Within HSE06, ZrGe2O6 in No. 162 is found to have a theoretical least direct gap of 5.53 eV.
InAsS in No. 62 was studied in HSE06, where its theoretical least direct gap equals 1.61 eV.
CuY2O4 in No. 64 was studied in r2SCAN+U, where its theoretical least direct gap equals 1.78 eV.
Within r2SCAN, tantalum oxynitride (TaON) in No. 12 is found to have a theoretical least direct gap of 2.86 eV. Experiment gives it a smallest direct gap of 2.59 eV (powder, optical).